Simulation summary

Within DFT-LDA, a freestanding sheet of trigonal GaScS₃ (P3m1, no. 156) (1 layer) (remark: doubtful) is found to have an electron affinity χ of 4.28 eV. A freestanding sheet of rhombohedral AgP₂BiSe₆ (R-3, no. 148) (2 layers) was studied in r2SCAN+rVV10, where its electron affinity χ equals 3.97 eV. Within GGA-PBE, a (010)-oriented monoclinic Ge₂STe surface (Cm, no. 8) (12.1 Å film) is found to have an electron affinity χ of 4.06 eV. Within DFT-LDA, a (100)-oriented monoclinic Si₅C₃Ge₂ surface (C2, no. 5) (11.4 Å film) is found to have an electron affinity χ of 4.37 eV. The (010) surface of La2YLuO6 (Cm) (5.7 Å film) was studied in GGA-PBE, where its electron affinity χ equals 1.44 eV. a (100)-oriented monoclinic AlGa₂In₃P₆ surface (C2, no. 5) (18.0 Å film) was studied in GGA-PBEsol, where its electron affinity χ equals 4.17 eV. a (11-20)-oriented rhombohedral Al₂PAs surface (R3m, no. 160) (5.9 Å film) was studied in HSE, where its electron affinity χ equals 4.97 eV. Within HSE06@PBE, the (110) surface of zinc-blende GaAs (F-43m) (6.0 Å film) is found to have an electron affinity χ of 4.57 eV. When it is measured, the electron affinity is 4.07 eV (single crystal, (110) face, photoelectric threshold minus gap). A freestanding sheet of rhombohedral GaTe (R3m, no. 160) (3 layers) was studied in DFT-LDA (remark: doubtful), where its electron affinity χ equals 4.41 eV. a (110)-oriented zincblende SiGe surface (9.8 Å film, hydrogen-capped) was studied in rSCAN, where its electron affinity χ equals 3.38 eV. a (11-20)-oriented rhombohedral HgCdSeTe surface (R3m, no. 160) (8.9 Å film) was studied in PBE+D3, where its electron affinity χ equals 4.41 eV. Within GGA-PBE, a freestanding sheet of Bi₂Sb₂SeSTe₄ is found to have an electron affinity χ of 4.45 eV. a (11-20)-oriented trigonal AlIn₂P₂As surface (P3m1, no. 156) (8.3 Å film) was studied in r2SCAN+D3(BJ), where its electron affinity χ equals 3.87 eV. A sheet of 2H-MoTe2 (P63/mmc) (1 layer) was studied in GGA-PBEsol, where its electron affinity χ equals 3.83 eV. In the lab, MoTe2 (P63/mmc) shows an electron affinity of 4.14 eV (film, 5.6 nm, UPS valence edge combined with the Tauc gap). Within HSE, a (11-20)-oriented rhombohedral SnPbSSe surface (R3m, no. 160) (6.4 Å film) is found to have an electron affinity χ of 3.80 eV. a (10-10)-oriented 2H-SiC surface (8.0 Å film, hydrogen-capped) was studied in r2SCAN+rVV10, where its electron affinity χ equals 1.83 eV. A freestanding sheet of monoclinic SnZrSSe₃ (Cm, no. 8) (1 layer) was studied in r2SCAN+rVV10, where its electron affinity χ equals 5.25 eV. Within r²SCAN, a Tl_Pb center in a sheet of PbI₂ (1 in 12) is found to have an electron affinity χ of 5.80 eV. Within GGA-PBE, a (110)-oriented cubic HfSiO₄ surface (F-43m, no. 216) (11.6 Å film) is found to have an electron affinity χ of 4.68 eV. A sheet of Ge2Sb2Se5 (P-3m1) (2 layers) was studied in r²SCAN, where its electron affinity χ equals 4.57 eV. A sheet of CdH2O2 (P-3m1) (1 layer) was studied in HSE06@PBE, where its electron affinity χ equals 1.82 eV. Within PBE+D3(BJ), a (11-20)-oriented rhombohedral ZnHgS₂ surface (R3m, no. 160) (6.0 Å film) is found to have an electron affinity χ of 4.41 eV. Within MS2, the (110) surface of chalcopyrite CdGeAs2 (I-42d) (4.2 Å film) is found to have an electron affinity χ of 4.35 eV. a (001)-oriented orthorhombic InS surface (Pnnm, no. 58) (5.9 Å film) was studied in PBE+D4, where its electron affinity χ equals 4.67 eV.